First-principles data

HSE06 run on L21 CrCo2Al, +2% (001) biaxial strain, out-of-plane dimension fixed finished: density of states N(E) averaged over approximately E_F ± 0.2 eV = 0.719 states/eV per atom, spin polarization near E_F = -60.77 %, largest single-site spin moment (m_max) = 2.606 μ_B
PBEsol run on Ge1 O4 Zr1 (Cmmm) (remark: without LO-TO splitting) finished: highest optical phonon frequency at Γ = 781 cm-1; vs measured: Ge1 O4 Zr1 (I41/a): highest zone-centre phonon 802 cm⁻¹ (powder, Raman spectroscopy)
PBEsol run on Hf1 N2 S1 Ti1 (I4mm), biaxially strained by +1% in the (001) plane finished: atomic volume = 18.2 Å^3/atom
HSE06 run on In2Al3P4Sb (R3m), +1% biaxial strain in the (11-20) plane finished: (11-20) out-of-plane strain = -0.607 %
rSCAN run on ordered ZrSb0.5P0.5 (P63/mmc) finished: atomic volume = 21.2 Å^3/atom
PBEsol run on NaMgPO4 (I-4), at 20 GPa finished: atomic volume = 10.9 Å^3/atom; vs measured: NaMgPO4 (P212121) at ambient pressure: volume 10.93 Å³/atom (293 K, diffraction)
PET-MAD-S 1.6 (machine-learned potential) run on Hf1 Li2 P2 (P-3m1) finished: G_VRH = 56.48 GPa, Hill-averaged Young's modulus = 133.2 GPa, elastic stiffness coefficient c11 = 156.3 GPa, elastic stiffness coefficient c12 = 37.24 GPa, elastic stiffness coefficient c13 = 32.01 GPa, elastic stiffness coefficient c33 = 115.2 GPa
PBEsol+SOC run on B19 MoPt, +3.6% shear deformation between [010] and [001] finished: density of states N(E) averaged over approximately E_F ± 0.2 eV = 0.769 states/eV per atom, ⟨v_F⟩ = 3.475 10⁵ m/s
HSE06 run on Au1 Hf2 V1 (P4/mmm) finished: bulk modulus B_0 = 143 GPa
vdW-DF3-opt2 run on GeP2 (Pa-3) finished: density of states N(E) averaged over approximately E_F ± 0.4 eV = 0.274 states/eV per atom
PBEsol run on Cd8 S6 Se1 Te1 (R3m), uniaxially strained by +2% along [0001], zero transverse strain finished: energy relative to the unstrained structure = 2.898 meV/atom, σ (uniaxial, tension positive) = 1.760 GPa
r2SCAN run on TiTaN2 (Pmmn) finished: density ρ = 10.60 g/cm³, average nearest-neighbour interatomic distance = 2.159 Å, unit cell dimension a = 2.945 Å, lattice parameter b = 5.361 Å, unit-cell parameter c = 5.096 Å, mean bond length between the Ta site and its 6 nearest neighbours = 2.167 Å
r2SCAN run on O2 Sr1 Ta1 (C2/m) finished: density of states N(E) averaged over approximately E_F ± 0.4 eV = 0.534 states/eV per atom
PBEsol run on chalcopyrite MgSiAs2 (I-42d), -1.5% biaxial strain in the (001) plane finished: lowest ω_opt(Γ) (< 0 if imaginary) = 68.29 cm-1
PBEsol run on Au1 Hf1 Zn2 (F-43m) finished: ΔE_f = -0.31 eV atom⁻¹
rVV10 run on S2 Sb2 Sn1 Te2 (R3m), uniaxially strained by +2.4% along [1-100], zero transverse strain finished: energy relative to the unstrained structure = 3.362 meV/atom, σ (uniaxial, tension positive) = 1.299 GPa
PBEsol+D3(BJ) run on Lu2 S3 (Pnma) finished: calculated E_g^dir = 0.642 eV
MACE-MPA-0 (machine-learned potential) run on Mg1 O6 Ta2 (Imm2) (remark: without LO-TO splitting) finished: highest optical phonon frequency at Γ = 905 cm-1
r2SCAN run on Zr2P2O (C2/m), -2% biaxial strain in the (100) plane finished: unit cell dimension a = 11.63 Å, lattice parameter b = 5.131 Å, unit-cell parameter c = 6.967 Å, density ρ = 4.697 g/cm³, average nearest-neighbour interatomic distance = 2.263 Å, smallest first-neighbour distance of oxygen = 2.042 Å
rVV10 run on TaWSe3Te (P3m1), +3% biaxial strain in the (0001) plane, other dimensions held finished: density of states N(E) averaged over approximately E_F ± 0.2 eV = 0.516 states/eV per atom, energy relative to the unstrained structure = 22.17 meV/atom, average in-plane normal stress (+ tensile, − compressive) = 4.849 GPa
r2SCAN run on Ca1 O5 Pb1 Zr1 (P-1) finished: total (electronic + ionic) dielectric constant = 31.0
PBEsol run on Ag2 K1 Na1 Se2 (P-3m1) finished: ΔE_f = -0.62 eV atom⁻¹
HISS run on MgZn2Sc2O6 (R3m) finished: calculated E_g^dir = 5.168 eV
DD-r²SCANH run on Au1 Cs2 Cu1 O4 (Amm2) finished: calculated band gap = 3.92 eV
MACE-MPA-0 (machine-learned potential) run on Ti2Cu2C (R-3m) finished: lowest ω_opt(Γ) (< 0 if imaginary) = 87.51 cm-1
PET-OMAD-S (machine-learned potential) run on Ag2 Cd1 Se2 Sn1 Te2 (Fmm2) finished: lowest ω_opt(Γ) (< 0 if imaginary) = 25.42 cm-1
r2SCAN run on Ba1 O6 Sr1 Te2 (R-3) (remark: without LO-TO splitting) finished: highest optical phonon frequency at Γ = 731 cm-1
r2SCAN run on ordered Sn0.2Ge0.8 (R3m), at p = 1.5 GPa finished: atomic volume = 24.7 Å^3/atom
SevenNet-0 (machine-learned potential) run on Cu2CdHfSe2Te2 (Fmm2), +0.5% biaxial strain in the (001) plane finished: energy relative to the unstrained structure = 0.159 meV/atom, average in-plane normal stress (+ tensile, − compressive) = 0.172 GPa
HSE06 run on ordered GaP0.8Sb0.2 (I-4) finished: calculated E_g^dir = 2.265 eV
LDA+U run on Bi1 In1 O8 V2 (I-4m2) (remark: doubtful: the cell and its end members may not have kept one structure) finished: ΔE_mix vs. I41/amd BiVO4 and I41/amd InVO4 = 30.65 meV/atom
LDA run on Ba3 Li4 P4 Sr1 (C2/m) finished: bulk modulus B_0 = 47 GPa